Calculations on PbSi2C2Sn (space group Imm2) with WC yield a DOS near EF (about ±0.2 eV) of 0.277 states/eV per atom. With GGA-PBE, we obtain for WAsI (space group P-6m2) (at 3 GPa) a DOS near EF (about ±0.2 eV) of 0.691 states/eV per atom. Calculations on VTa3P4 (space group Pmm2) (cell parameters taken from VMo3P4) with LDA yield a DOS near EF (about ±0.2 eV) of 0.203 states/eV per atom. With SCAN, we obtain for TaW4 (space group R-3m) a DOS near EF (about ±0.2 eV) of 0.369 states/eV per atom. Calculations on FeNiB2 (space group Amm2) with GGA-PBE yield a DOS near EF (about ±0.2 eV) of 0.391 states/eV per atom, an average Fermi velocity of 3.453 10⁵ m/s, an electron spin polarization in an energy window around EF of 10.02 % and a largest single-site spin moment (m_max) of 1.195 μ_B. Calculations on Ni2NBr (space group P3m1) (at 5 GPa) with r2SCAN+rVV10 yield a DOS near EF (about ±0.2 eV) of 0.913 states/eV per atom. Calculations on Ta2N (space group I41/amd) with GGA-PBEsol yield a DOS near EF (about ±0.2 eV) of 0.395 states/eV per atom. Calculations on SrMgTa2N4 (space group I-4m2) with GGA-PBE yield a DOS near EF (about ±0.2 eV) of 0.350 states/eV per atom. With r²SCAN, we obtain for Sn2PbSi (space group R3m) (+2% uniaxial strain along [0001], other dimensions held) a DOS near EF (about ±0.2 eV) of 0.103 states/eV per atom, an energy relative to the unstrained structure of 3.463 meV per atom and a uniaxial tensile stress (negative in compression) of 1.676 GPa. With TPSS, we obtain for rock-salt ZrN (space group Fm-3m) a DOS near EF (about ±0.2 eV) of 0.323 states/eV per atom and an average Fermi velocity of 10.44 10⁵ m/s. Calculations on Pt2Ni2SiGe3 (space group Pm) (-0.5% uniaxial strain along [001]) with GGA-PBE yield a DOS near EF (about ±0.2 eV) of 0.389 states/eV per atom, an energy relative to the unstrained structure of 0.099 meV per atom and a uniaxial tensile stress (negative in compression) of -0.637 GPa. Calculations on fcc Co with r²SCAN yield a DOS near EF (about ±0.2 eV) of 0.660 states/eV per atom, an average Fermi velocity of 5.401 10⁵ m/s, an electron spin polarization in an energy window around EF of -60.76 % and a largest single-site spin moment (m_max) of 1.946 μ_B. Measurements on Co (cubic close-packed (fcc), nanocrystalline, Fm-3m) find an ordered moment of 1.8 μB (film, 21.6 nm, for Co, 300 K, SQUID magnetometry). Calculations on NiInCu (space group I4mm) (at 3 GPa) with r2SCAN+rVV10 yield a DOS near EF (about ±0.2 eV) of 0.456 states/eV per atom and an average Fermi velocity of 7.250 10⁵ m/s. With AM05, we obtain for ZrCr4N5 (space group R-3m) a DOS near EF (about ±0.2 eV) of 0.756 states/eV per atom, an electron spin polarization in an energy window around EF of 57.04 % and a largest single-site spin moment (m_max) of 2.509 μ_B. With GGA-PBEsol, we obtain for NiIn2O4 (space group I4/mmm) a DOS near EF (about ±0.2 eV) of 0.273 states/eV per atom, an electron spin polarization in an energy window around EF of -17.42 % and a largest single-site spin moment (m_max) of 0.382 μ_B. With WC, we obtain for LiPtInGa (space group F-43m) (cell parameters taken from LiPtAgGa) a DOS near EF (about ±0.2 eV) of 0.237 states/eV per atom and an average Fermi velocity of 10.57 10⁵ m/s.